[r2SCAN+U] CaYCrO4 in Aem2, #39: calculated least direct gap = 3.31 eV
[DFT-PBE] LiBr·H2O in Pmma, #51: calculated least direct gap = 4.42 eV
[DFT-HSE06] LiCuF4 in P2_1/c, #14: calculated least direct gap = 3.46 eV
[DFT-HSE06] ScTh2PSe4 in C2/c: calculated least direct gap = 1.32 eV
[r2SCAN+rVV10] FrPbI3 in Cmcm, #63: calculated least direct gap = 2.71 eV
[DFT-r2SCAN] CuVO3 in C2/m, #12, spin polarization neglected: calculated least direct gap = 0.42 eV
[r2SCAN+U] BaV2O5F in P1, #1: calculated least direct gap = 1.64 eV
[DFT-HSE06] NaLuW2O8 (sodium lutetium tungstate) in P-3m1, #164: calculated least direct gap = 6.30 eV
[DFT-HSE06] Ba2SnTe3 in P-3m1, #164: calculated least direct gap = 1.95 eV
[DFT-r2SCAN] CrAlSi2 in P4_2/mnm, #136: calculated least direct gap = 0.22 eV
[HSE06+D3] Lu2CdSe4 in Fd-3m: calculated least direct gap = 1.49 eV, density = 6.90 g/cm³, energy above competing phases = -5 meV/atom; vs lab value: density 6.76 g/cm³ (spinel, X-ray density)
[r2SCAN+U] Ba2MnTcO6 in Pmn21: calculated least direct gap = 1.72 eV
[HSE06+D3] Bi2O3 (bismuth oxide) in P31c, #159: calculated least direct gap = 2.64 eV, calculated band gap with spin-orbit coupling = 2.51 eV, density = 10.33 g/cm³, energy above competing phases = 28 meV/atom; vs lab value: Bi2O3 (P21/c): band gap 2.9 eV; Bi2O3 (α (bismite), P21/c): density 9.371 g/cm³ (298 K, X-ray density); Bi2O3 (β, tetragonal, P-421c): band gap 2.58 eV
[HSEsol] Ca2MgSe3 in I4/mmm: calculated least direct gap = 3.04 eV, density = 3.98 g/cm³, energy above competing phases = 41 meV/atom
[DFT-r2SCAN] Al3Cr3P2Te6 in R-3m, #166: calculated least direct gap = 0.45 eV
[DFT-HSE06] BeAl2O4 (beryllium aluminate) in P-3m1, #164: calculated least direct gap = 8.36 eV; vs lab value: BeAl2O4 (Pnma): band gap 9.0 eV (single crystal, 300 K, estimate from VUV reflection and luminescence excitation spectra)